Sn2Ag3Au3 (#187)
functional: PBEsol
cell volume per atom: 18.4 Å3/atom

Ba2TiSnO6 (P4/mmm), +2% biaxial strain in the (100) plane
functional: rigid-ion Morse (force field)
cell volume per atom: 13.8 Å3/atom

magnesium telluride (MgTe) (#225), +1.5% biaxial strain in the (001) plane
functional: PBEsol
cell volume per atom: 26.3 Å3/atom
experimental value: unstrained MgTe (P63mc): volume 33.00 Å³/atom (diffraction)

hexagonal lithium iodide
functional: PBEsol
cell volume per atom: 31.8 Å3/atom
experimental value: LiI (Fm-3m): volume 27.00 Å³/atom (diffraction)

ZnCdSSe (#25), +1% biaxial strain in the (010) plane
functional: SevenNet-l3i5 (machine-learned potential)
cell volume per atom: 25.1 Å3/atom

SnSiGe2 (#8)
functional: PET-OMat-S (machine-learned potential)
cell volume per atom: 25.9 Å3/atom

InAlO3 (Pm-3m), at 9 GPa
functional: PBE
cell volume per atom: 9.8 Å3/atom

MgZnSn2O6 (R3), +2% biaxial strain in the (0001) plane
functional: PBEsol
cell volume per atom: 11.7 Å3/atom

cadmium aluminum sulfide (CdAl2S4) (#82)
functional: PET-MAD-S 1.6 (machine-learned potential)
cell volume per atom: 22.7 Å3/atom
experimental value: volume 22.82 Å³/atom (diffraction)

Al3Ta3C5 (#194)
functional: SevenNet-l3i5 (machine-learned potential)
cell volume per atom: 11.3 Å3/atom

niobium monophosphide (NbP) (#109), at 2.5 GPa
functional: PBEsol
cell volume per atom: 15.3 Å3/atom

Fe3AlO6 (R3)
functional: rigid-ion Morse (force field)
cell volume per atom: 9.2 Å3/atom

B2 AuY (Pm-3m)
functional: PET-OMat-S (machine-learned potential)
cell volume per atom: 23.4 Å3/atom
experimental value: volume 22.54 Å³/atom (diffraction)

MoCo3 (Pm-3m)
functional: PBEsol
cell volume per atom: 11.1 Å3/atom
experimental value: MoCo3 (P63/mmc): volume 11.69 Å³/atom (diffraction)

Zn4PbSe5 (#160)
functional: PET-OMat-S (machine-learned potential)
cell volume per atom: 26.2 Å3/atom

CdPb5Te6 (#12)
functional: PBEsol
cell volume per atom: 32.3 Å3/atom

ScGaN2 (#115)
functional: WC
cell volume per atom: 13.0 Å3/atom

tantalum(IV) carbide (TaC) (#194), at 3 GPa
functional: SevenNet-0 (machine-learned potential)
cell volume per atom: 13.0 Å3/atom
experimental value: TaC (Fm-3m) at ambient pressure: volume 11.04 Å³/atom (diffraction)

SiGe5 (#156)
functional: MACE-MPA-0 (machine-learned potential)
cell volume per atom: 22.8 Å3/atom

Ge2Sb2Te5 (Cm), -3% uniaxial strain along [001]
functional: PET-MAD-S 1.6 (machine-learned potential)
cell volume per atom: 31.2 Å3/atom

O3-ScNaO2
functional: PBEsol
cell volume per atom: 11.6 Å3/atom
experimental value: volume 11.77 Å³/atom (diffraction)

Hg3SeTe2 (C2221)
functional: PET-OMat-S (machine-learned potential)
cell volume per atom: 34.8 Å3/atom

H3TeCCl3 (#14)
functional: rev-vdW-DF2
cell volume per atom: 18.5 Å3/atom
experimental value: volume 18.84 Å³/atom (diffraction)

NiPtRu2 (#123), +2.4% uniaxial strain along [100]
functional: PET-OMat-S (machine-learned potential)
cell volume per atom: 13.7 Å3/atom

SnGe2SiO8 (#71)
functional: rigid-ion Morse (force field)
cell volume per atom: 9.8 Å3/atom

SiC (Pmm2), +1.5% biaxial strain in the (100) plane
functional: SevenNet-0 (machine-learned potential)
remark: doubtful: it relaxed to a cell whose proportions differ from the given one's by over 8%
cell volume per atom: 10.7 Å3/atom
experimental value: unstrained SiC (24-layer polytype, R3m): volume 10.37 Å³/atom (diffraction)

Mg2SnSiN4 (I-4), -0.75% biaxial strain in the (100) plane
functional: PET-OMat-S (machine-learned potential)
cell volume per atom: 12.4 Å3/atom

zinc-blende InSb (F-43m)
functional: MACE-MPA-0 (machine-learned potential)
cell volume per atom: 36.1 Å3/atom
experimental value: volume 33.85 Å³/atom (diffraction)

MoSbBr (#187), at 2 GPa
functional: LDA
cell volume per atom: 20.7 Å3/atom

Sn2BiNaO6 (#99)
functional: MACE-MPA-0 (machine-learned potential)
cell volume per atom: 14.0 Å3/atom

Ca2SnPCl3 (P4/mmm)
functional: PET-OMat-S (machine-learned potential)
cell volume per atom: 27.3 Å3/atom

gallium(III) phosphate (GaPO4) (#82)
functional: PBE+D4
cell volume per atom: 14.3 Å3/atom
experimental value: GaPO4 (P3121): volume 12.60 Å³/atom (173 K, diffraction)